Simulation summary

compound & symmetry & measured & method & remark & maximum zone-center phonon frequency (no LO-TO splitting) [1/cm] \\
\hline
TaVMo & P4/nmm & - & DFT (PBEsol) & without LO-TO splitting & 287 \\
Rh6CuAl5 & Cmmm & - & DFT (PBEsol) & without LO-TO splitting & 397 \\
Y2HfN3 & P-3m1 & - & SevenNet-l3i5 (machine-learned potential) & without LO-TO splitting & 499 \\
CoNi2Cu & R-3m & - & EAM (force field) & without LO-TO splitting & 312 \\
BaMgAuZn & R3m & - & DFT (PBEsol) & without LO-TO splitting & 274 \\
PtAg5 & P-62m & - & EAM (force field) & without LO-TO splitting & 182 \\
Ba3CaMg & Cmcm & - & DFT (PBEsol) & without LO-TO splitting & 138 \\
SrZrPI & R3m & - & PET-OMat-S (machine-learned potential) & without LO-TO splitting & 311 \\
SrBiBS4 & C2/m & - & DFT (PBEsol) & without LO-TO splitting & 893 \\
Sr2N2Cl & C2/c & - & PET-OMat-S (machine-learned potential) & without LO-TO splitting & 1229 \\
Ca2Pd6Ga & C2/m & - & PET-MAD-S 1.6 (machine-learned potential) & without LO-TO splitting & 280 \\
AgCu2Al2 & P4/mbm & - & EAM (force field) & without LO-TO splitting & 319 \\
Co2Ni3As2 & Ibam & - & PET-OMat-S (machine-learned potential) & without LO-TO splitting & 323 \\
Fe5Ga & C2/m & - & DFT (PBEsol) & without LO-TO splitting & 333 \\
Y2CrMoCSi2 & Cm & - & PET-OMat-S (machine-learned potential) & without LO-TO splitting & 681 \\
Nb5W2 & I4/mmm & - & PET-OMat-S (machine-learned potential) & without LO-TO splitting & 232 \\
Y4AgIn & P4/mmm & - & PET-OMat-S (machine-learned potential) & without LO-TO splitting & 136 \\
V5MoFe4 & P4/mmm & - & MACE-MPA-0 (machine-learned potential) & without LO-TO splitting & 318 \\
Cu2GeSTe2 & Imm2 & - & PET-MAD-S 1.6 (machine-learned potential) & without LO-TO splitting & 282 \\
TaRhNiZn & I-4m2 & - & DFT (PBEsol) & without LO-TO splitting & 224 \\
stannite Cu2CdGeS4 & - & Cu2CdGeS4 (Pmn21): highest zone-centre phonon 388 cm⁻¹ (powder, 295 K, micro-Raman) & PET-OMat-S+D3(BJ) (machine-learned potential) & without LO-TO splitting & 376 \\
Ca6ZnAl & I4/mmm & - & PET-OMat-S (machine-learned potential) & without LO-TO splitting & 206 \\
SrCO3 & P21/m & SrCO3 (Pnma): highest zone-centre phonon 1546 cm⁻¹ (298 K, Raman spectroscopy) & DFT (PBEsol) & without LO-TO splitting & 1457 \\
Mn4FeNi5 & C2/m & - & DFT (r2SCAN) & without LO-TO splitting & 282 \\